Simulation summary

With HSE06, we obtain for MgCdSSe [R3m] a calculated lowest direct band-gap energy E_dir of 2.193 eV and a hole eff. mass (directional harmonic avg.) of 0.471 m_0.
With r2SCAN, we obtain for Cs2 H5 Na1 Nb1 O1 [I4mm] a density of 3.679 g/cm³, an average nearest-neighbor distance of 2.195 Å, an a-axis length of 6.441 Å, a cell length c of 8.764 Å and an average distance from the H site to its first coordination shell of 2.049 Å.
Calculations on Ba3 O1 P2 Zn1 [P4/mmm] with SevenNet-l3i5 (machine-learned potential) (remark: without LO-TO splitting) yield a top zone-centre optical mode of 396 cm^-1.
Calculations on Li2CuAsS4 [Pc] with LC-ωPBE yield a calculated lowest direct band-gap energy E_dir of 7.774 eV.
With r2SCAN, we obtain for Mn₂Co₃Si (manganese cobalt silicide) [P6₃/mmc] an electronic density of states near the Fermi level (within about 0.4 eV) of 0.683 states/eV per atom, a DOS spin polarization near EF of -49.87 %, a GH of 84.99 GPa, a VRH-averaged elastic modulus E of 218.0 GPa, an elastic modulus C11 of 305.2 GPa and an elastic modulus C12 of 117.1 GPa.
Calculations on F4 H1 Li5 [R3̄m] (+1.5% biaxial strain in the (0001) plane) with HSE06 yield an electron effective mass of 0.71 m_0.
Calculations on Ru₂FeNiAl₄ intermetallic [P4mm] with HSEsol (remark: doubtful: the k-mesh, or the interpolation on it, may be too coarse) yield an electronic density of states near the Fermi level (within about 0.2 eV) of 0.211 states/eV per atom and a DOS spin polarization near EF of 4.97 %.
With HSE06, we obtain for Sr₃ZrTi₂O₉ (strontium zirconium titanium oxide) [Cmmm] (at 6 GPa) a calculated energy band gap of 3.7 eV.
Calculations on HgPbF₆ (mercury lead fluoride) [P3̄] with SevenNet-0 (machine-learned potential) yield a GH of 8.02 GPa, a VRH-averaged elastic modulus E of 19.12 GPa, an elastic modulus C11 of 19.88 GPa, an elastic modulus C12 of 0.19 GPa, an elastic modulus C13 of 8.75 GPa and an elastic modulus C33 of 21.38 GPa.
Calculations on Magnéli phase Ti₉O₁₇ (+1% biaxial strain in the (010) plane) with HISS yield an electronic density of states near the Fermi level (within about 0.4 eV) of 0.288 states/eV per atom.
Calculations on Pt₅ZnAl₂ intermetallic [Cmmm] with r2SCAN+rVV10 yield an electronic density of states near the Fermi level (within about 0.2 eV) of 0.157 states/eV per atom.
Calculations on Ni3Sn [P63/mmc] (-2% uniaxial strain along [0001]) with r2SCAN yield a strain energy Es of 4.274 meV per atom and an axial stress under uniaxial loading (tensile positive) of -5.364 GPa.
With LDA, we obtain for Nb₂TaAu₂ intermetallic [I4/mmm] an electronic density of states near the Fermi level (within about 0.2 eV) of 0.678 states/eV per atom.
With PBEsol, we obtain for PtAgCuAl intermetallic [Pmmm] an electronic density of states near the Fermi level (within about 0.2 eV) of 0.377 states/eV per atom and an average electron speed at the Fermi level of 6.915 10⁵ m/s.
With LDA, we obtain for rock-salt CdTe [Fm-3m] (-0.8% uniaxial strain along [001]) an electronic density of states near the Fermi level (within about 0.2 eV) of 0.504 states/eV per atom and an average electron speed at the Fermi level of 5.735 10⁵ m/s.
With MACE-MPA-0 (machine-learned potential), we obtain for CuIn₂PtO₆ (copper indium platinum oxide) [R3] (remark: without LO-TO splitting) a top zone-centre optical mode of 542 cm^-1.
Calculations on PdInF₆ (palladium indium fluoride) [P1̄] (+2.4% uniaxial strain along [100]) with r2SCAN yield a calculated energy band gap of 0.0 eV.
With r2SCAN, we obtain for ordered Fe₅Sn₀.₅Si₀.₅ [C2/m] a net magnetic moment μ of 2.1 μ_B/atom.
Calculations on Ga2 Hg1 O2 Se2 [P1] with PBEsol yield an electron effective mass of 0.13 m_0.
With HSEsol, we obtain for Ni₂CuSn intermetallic [Fm3̄m] an electronic density of states near the Fermi level (within about 0.2 eV) of 0.357 states/eV per atom and an average electron speed at the Fermi level of 9.302 10⁵ m/s.
With vdW-DF3-opt1, we obtain for Cs2TeCl4I2 [I4/m] an incompressibility of 16 GPa.
Experimentally, unstrained Li3TaO4 (C2/c) has a volume of 9.43 Å³/atom (293 K, diffraction). With r2SCAN, we obtain for β-Li₃TaO₄ (-1% uniaxial strain along [001]) an atomic volume of 9 Å³ per atom.
With PET-OMat-S (machine-learned potential), we obtain for ZnMoF6 [P4/mmm] (P4/mmm order with 33% unlike pairs) an atomic volume of 17 Å³ per atom.
Calculations on Y₂Pt₃PdGa₂ intermetallic [P3m1] with MACE-MPA-0 (machine-learned potential) yield a ΔEf of -1.0 eV/atom.